Computed values

* ordered In0.75Al0.25P0.75As0.25 [Pmm2, #25]: PBEsol computed largest eigenvalue gap in the neighborhood of the Fermi level 0.735 eV, computed highest occupied to lowest unoccupied eigenvalue gap 0.735 eV
* ordered ZnS0.5Te0.5 [R3m, #160], P(S) (site 1 of 2), 1-in-8 replacement: r2SCAN computed largest eigenvalue gap in the neighborhood of the Fermi level 1.066 eV, computed highest occupied to lowest unoccupied eigenvalue gap 0.000 eV [experiment: undoped ZnS0.5Te0.5 (alloy): band gap 2.36 eV]
* Sc2GaAl2N5 [R3m], neutral N vacancy (site 4 of 5), 40-atom cell: HSE06 computed largest eigenvalue gap in the neighborhood of the Fermi level 1.434 eV, computed highest occupied to lowest unoccupied eigenvalue gap 0.000 eV
* YAgSeTe [Cmm2, #35], Se(i)^×, supercell size: 32 atoms: r2SCAN computed largest eigenvalue gap in the neighborhood of the Fermi level 0.941 eV, computed highest occupied to lowest unoccupied eigenvalue gap 0.941 eV
* PbSnO3 [C2/c, #15]: PBEsol0 computed largest eigenvalue gap in the neighborhood of the Fermi level 3.451 eV, computed highest occupied to lowest unoccupied eigenvalue gap 3.451 eV [experiment: PbSnO3 (Fd-3m): band gap 2.8 eV (powder, UV-vis diffuse reflectance)]
* ScSb5Se6Te3, P substituting for Te (site 3 of 3) in a sheet, 1 in 9: AM05 computed largest eigenvalue gap in the neighborhood of the Fermi level 0.921 eV, computed highest occupied to lowest unoccupied eigenvalue gap 0.000 eV
* GeSi5C5Sn [P3, #143], N(C) (site 2 of 3), 1-in-30 replacement: HSE06 computed largest eigenvalue gap in the neighborhood of the Fermi level 2.365 eV, computed highest occupied to lowest unoccupied eigenvalue gap 0.000 eV
* Li2HgBr4 [P-42m, #111]: HSE06 computed largest eigenvalue gap in the neighborhood of the Fermi level 3.341 eV, computed highest occupied to lowest unoccupied eigenvalue gap 3.341 eV